First-principles data

| Crystal | Symmetry | Case | Theory | Remark | Result | experiment |
|---|---|---|---|---|---|---|
| ordered Ti0.5Zr0.5 | I4/mmm, #139 | - | r2SCAN | - | ρ 5.752 g/cc; average nearest-neighbor distance 2.867 Å; a-axis lattice constant 4.955 Å; cell parameter along the c axis 13.08 Å; ⟨d⟩ from the Zr site to its 8 NNs 3.014 Å | - |
| RbHS | Cmcm | - | PBEsol | - | theoretical smallest direct gap 2.941 eV | - |
| MgNbPd6 | P4/mmm, #123 | - | r2SCAN | - | ρ_ph(300 K) in the ab plane 12.52 μΩ·cm; c-axis ρ_e-ph at 300 K 34.62 μΩ·cm; λ 0.186; electron mean free path at 300 K 20.07 nm | - |
| Pb2AlTaO6 | Fm-3m, #225 | at 3 gigapascals | HSE06 | - | theoretical E_gap 3.8 eV | - |
| YCo2NiB | P4/mmm, #123 | cell parameters taken from YRh2NiB | r2SCAN | - | DOS within ~0.2 eV of E_F 0.468 states/eV per atom; spin polarization near E_F 12.59 %; largest atomic spin magnetic moment 1.666 μ_B | - |
| Ca2Au2SeTeF2 | P4mm, #99 | - | vdW-DF | - | CBM effective mass 0.21 m0 | - |
| Hf2GePtS8 | C2/m, #12 | - | mTASK | - | CBM effective mass 0.48 m0 | - |
| SrCd2N2 | P-3m1 | - | GAM | - | V/N 18 Å³ per atom | - |
| LaAl2Si2 | P-3m1 | +1% biaxial strain in the (0001) plane | r2SCAN | - | theoretical E_gap 0.0 eV | - |
| ScIn2YN4 | R3m | - | HSE06 | - | theoretical smallest direct gap 2.518 eV | - |
| B3 BeSe | - | - | PBEsol+D3(BJ) | - | V/N 16 Å³ per atom | - |
| InGaAs2 | I-42d | - | PBEsol | - | V/N 25 Å³ per atom | - |
| SiGe2S6 | Fdd2, #43 | - | r2SCAN | - | ω_max(Γ) of the simulation cell 545.2 cm-1; mixing enthalpy with respect to Fdd2 GeS2 and Fdd2 SiS2 1.028 meV/atom | - |
| Ti6Nb2VZn3 | Cmmm, #65 | (001) plane strained biaxially by +1.2% | r²SCAN+SOC | - | DOS within ~0.4 eV of E_F 1.269 states/eV per atom; E_strain 2.174 meV/atom; average of the two in-plane principal stresses (tension taken as positive) 1.627 GPa | - |
| Pb3Cd2SeTe4 | R-3m, #166 | - | TM | - | theoretical E_gap 0.2 eV | - |
| Cs2AgAuTe2 | P-6m2, #187 | - | MACE-MPA-0 (machine-learned potential) | - | V/N 39 Å³ per atom | - |
| fcc Au | - | -1.5% uniaxial deformation along [001] | r2SCAN | doubtful: the k-mesh, or the interpolation on it, may be too coarse | electron-phonon resistivity at 300 K 3 μΩ·cm | unstrained Au (Fm-3m): resistivity = 2.19 μΩ cm (annealed) |
| MgHfCu4Zn2 | P4/mmm, #123 | - | PBEsol | - | V/N 14 Å³ per atom | - |
| MgCdZn2Te4 | R3m, #160 | - | PBEsol | - | formation energy -0.5 eV/atom | - |
| Ge3S5Se | Cm, #8 | - | r²SCAN+rVV10 | - | theoretical smallest direct gap 0.542 eV | - |
| MgGa2Se4 | R-3m | - | PET-OMat-S+D3(BJ) (machine-learned potential) | - | wavenumber of the lowest-lying optical phonon at the Brillouin zone centre (negative if imaginary) 30.07 cm-1 | - |
| InGa2AlSb4 | I-42m | - | PBEsol | without LO-TO splitting | ω_max(Γ) 319 cm-1 | - |
| In2GaB6 | R-3m, #166 | - | r2SCAN | - | V/N 11 Å³ per atom | - |
| B4P3Sb | Amm2 | - | r²SCAN+D3(BJ)-ATM | - | theoretical E_gap 0.6 eV | - |
| La3AlS | Pm-3m, #221 | - | optB88-vdW | - | ν (Hill average) 0.298; polycrystalline longitudinal elastic wave velocity v_l 4.260 km s⁻¹; v_t (polycrystal) 2.284 km s⁻¹; Θ_D (elastic) 237.2 K | - |
| B19 TiPt | - | - | r2SCAN | - | a-axis lattice constant 4.603 Å; b 2.758 Å; cell parameter along the c axis 4.855 Å; ρ 13.09 g/cc; average nearest-neighbor distance 2.739 Å | a = 4.55 Å (powder, X-ray diffraction, on the paper's own axes) |
| CsYSnCl6 | P312 | -1.5% biaxial strain in the (0001) plane | HSE06 | - | theoretical smallest direct gap 4.949 eV | - |
| Sr2TiGeO6 | C2/m, #12 | cell parameters taken from Sr2TiSnO6 | HSE06 | - | average nearest-neighbor distance 2.130 Å; ⟨d⟩ from the Ge site to its 6 NNs 1.958 Å | - |
| Tl2TeSeO6F2 | Pm, #6 | - | PBEsol | - | CBM effective mass 0.74 m0 | - |
| ordered Cd0.5Mg0.5S | Pmn21, #31 | +1.2% uniaxial deformation along [001] | optB88-vdW | - | E_strain 0.255 meV/atom; uniaxial tensile stress (negative in compression) 0.343 GPa | - |
| SrPb2Bi | P4/mmm | - | r2SCAN | doubtful | avg. Fermi velocity v_F 6.352 10⁵ m/s | - |
| SrPdO3 | Cmcm | - | TASK | doubtful | m_h* (harmonic average over directions) 2.114 m0 | - |